1. MoPt2 (Immm), +1.6% (100) biaxial strain, out-of-plane dimension fixed: HSE06 near-Fermi-level density of states (DOS, window half-width ≈ 0.2 eV) 0.503 states/eV per atom, avg. Fermi velocity vF 6.336 10⁵ m/s, strain energy Es 16.75 meV per atom, ⟨σ∥⟩ (tension positive) 10.76 GPa
2. Ta2NbSiC4 (P3m1): OFR2 near-Fermi-level density of states (DOS, window half-width ≈ 0.2 eV) 0.471 states/eV per atom
3. La2PdCu (Amm2): r²SCAN near-Fermi-level density of states (DOS, window half-width ≈ 0.2 eV) 0.928 states/eV per atom, avg. Fermi velocity vF 3.455 10⁵ m/s, polarization-averaged intraband plasma energy 3.894 eV, (ρλ)_avg over directions 13.54 10⁻¹⁶ Ω m²
4. NaCl-type InP: r2SCAN-L near-Fermi-level density of states (DOS, window half-width ≈ 0.2 eV) 0.540 states/eV per atom, avg. Fermi velocity vF 6.599 10⁵ m/s
5. Mn3Pt (Pm-3m), +1% biaxial strain in the (110) plane: PBEsol+SOC (remark: doubtful) near-Fermi-level density of states (DOS, window half-width ≈ 0.2 eV) 1.264 states/eV per atom, maximum local spin moment 0.662 μ_B, maximum on-site orbital magnetic moment (absolute value) 0.036 μ_B [measured: Mn3Pt (Pm-3m): ordered moment 3 μB (for Mn, give or take 0.3, at 77 K, by neutron diffraction, on a powder)]
6. gamma-MoC (P-6m2), +2% biaxial strain in the (10-10) plane: sX-LDA near-Fermi-level density of states (DOS, window half-width ≈ 0.2 eV) 0.180 states/eV per atom, avg. Fermi velocity vF 6.083 10⁵ m/s
7. Ba2Cu2CoO2S2 (I4/mmm): PBEsol near-Fermi-level density of states (DOS, window half-width ≈ 0.2 eV) 0.361 states/eV per atom, spin polarization P close to the Fermi level -55.33 %, maximum local spin moment 1.801 μ_B [measured: ordered moment 4.45 μB (for Co, powder neutron diffraction)]
8. Zr2HfC2N (P-3m1): PBEsol near-Fermi-level density of states (DOS, window half-width ≈ 0.2 eV) 0.177 states/eV per atom, Hill shear modulus 190.6 GPa, Hill Young's modulus EH 456.4 GPa, single-crystal elastic constant C11 502.3 GPa, single-crystal elastic constant C12 122.0 GPa, single-crystal elastic constant C13 132.3 GPa
9. FeCo2NiN (P4/mmm): r²SCAN near-Fermi-level density of states (DOS, window half-width ≈ 0.2 eV) 0.635 states/eV per atom, spin polarization P close to the Fermi level -66.72 %, maximum local spin moment 2.772 μ_B
10. PtZn2Si (P63/mmc): HSE06 near-Fermi-level density of states (DOS, window half-width ≈ 0.2 eV) 0.162 states/eV per atom
11. AlRuGa (Cmcm): r²SCAN (remark: doubtful: the average over energy may be far from the value at the Fermi level itself, and can even change the other way) near-Fermi-level density of states (DOS, window half-width ≈ 0.2 eV) 0.161 states/eV per atom
12. V5Al (Cmmm), P = 10 GPa: WC near-Fermi-level density of states (DOS, window half-width ≈ 0.2 eV) 0.981 states/eV per atom